First-principles data

Within r2SCAN+rVV10, cubic boron arsenide is found to have a density of 5.23 g/cm³, an energy above competing phases of 7 meV/atom and a cohesive energy of 4.80 eV/atom. In experiments on BAs (F-43m), the density is 5.22 g/cm³ (zincblende, 300 K). Within r2SCAN, Sc2RuPd [P4/mmm] is found to have a net moment of 0.0 μB/atom. Within r2SCAN, perovskite sodium magnesium fluoride [Pnma] is found to have a shear modulus of 47 GPa and a Young's modulus of 117 GPa. Experimentally, it has a shear modulus of 46.7 GPa (single crystal, Brillouin spectroscopy). InGa3N4 [Cm] was studied in r2SCAN+rVV10, where its bulk modulus equals 181 GPa. RhSbSe [P2_13] was studied in r2SCAN, where its volume equals 20 Å³/atom. Within HSE06, lanthanum hafnate [P2_1/c] is found to have a theoretical least direct gap of 5.30 eV. Within r2SCAN, SrTb2O4 [Pnma] is found to have a density of 7.53 g/cm³ and an energy above competing phases of -5 meV/atom. Within r2SCAN, ScNiSi [Pnma] is found to have a volume of 15 Å³/atom. Experiment gives it a volume of 14.81 Å³/atom (diffraction). HfTeO5 [Cc] was studied in the study of doping limits (r2SCAN, against HSE06's band edges), where its p-type doping limit above the valence-band top equals 1.48 eV and its n-type doping limit below the conduction-band bottom equals 0.52 eV. LiMgPdSb [F-43m] was studied in r2SCAN+rVV10, where its theoretical band gap equals 0.0 eV. Within r2SCAN, Sr4Cu2O7 [C2/m] is found to have a density of 5.46 g/cm³, an energy above competing phases of 38 meV/atom, a cohesive energy of 4.84 eV/atom and a states at Fermi level of 0.13 per eV per atom. Ba2LuAuO4 [P4/mmm] was studied in r2SCAN, where its volume equals 19 Å³/atom. Within r2SCAN, the (1 1 2) surface of NdMg2Ga4 [Immm] is found to have a surface energy of 0.9 J/m2. V2Pt3 [I4/mmm] was studied in PBEsol, where its shear modulus equals 132 GPa and its Young's modulus equals 341 GPa. tin sesquioxide [P2_1/c] was studied in r2SCAN, where its net moment equals 0.0 μB/atom. The (1 1 0) surface of Rh2TaGa [Fm-3m] (slab: large) was studied in r2SCAN, where its adsorption energy of F by r2SCAN equals -2.29 eV. Within HSE06, Cu2GeSeS2 [Cmc2_1] is found to have a theoretical least direct gap of 1.29 eV and a theoretical band gap with spin-orbit coupling of 1.28 eV. Within r2SCAN+rVV10, the (010) surface of Ba3P4 [Fdd2] is found to have a surface energy of 0.6 J/m2. Within r2SCAN+rVV10, K2SnP2 [Ibam] is found to have a net moment of 0.0 μB/atom. Within r2SCAN, the (1 0 0) surface of Li2AgF4 [P2_1/c] is found to have a surface energy of 0.3 J/m2. Within r2SCAN, PdAu2Ga3 [Pmc21] is found to have a volume of 17 Å³/atom. Within r2SCAN+rVV10, the (1 1 1) surface of Fe2VAl [Fm-3m] (nonmagnetic calculation) (remark: may be polar) is found to have a surface energy of 4.2 J/m2. Within r2SCAN, Mo16Ni31Os [Fmm2] is found to have a density of 10.12 g/cm³, an energy above competing phases of 14 meV/atom, a cohesive energy of 5.08 eV/atom and a states at Fermi level of 0.68 per eV per atom. rock salt vanadium carbide was studied in r2SCAN, where its shear modulus equals 229 GPa and its Young's modulus equals 555 GPa. In the lab, it shows a shear modulus of 159 GPa and a Young's modulus of 434 GPa (ceramic, 298 K, self-bonded sintered compact).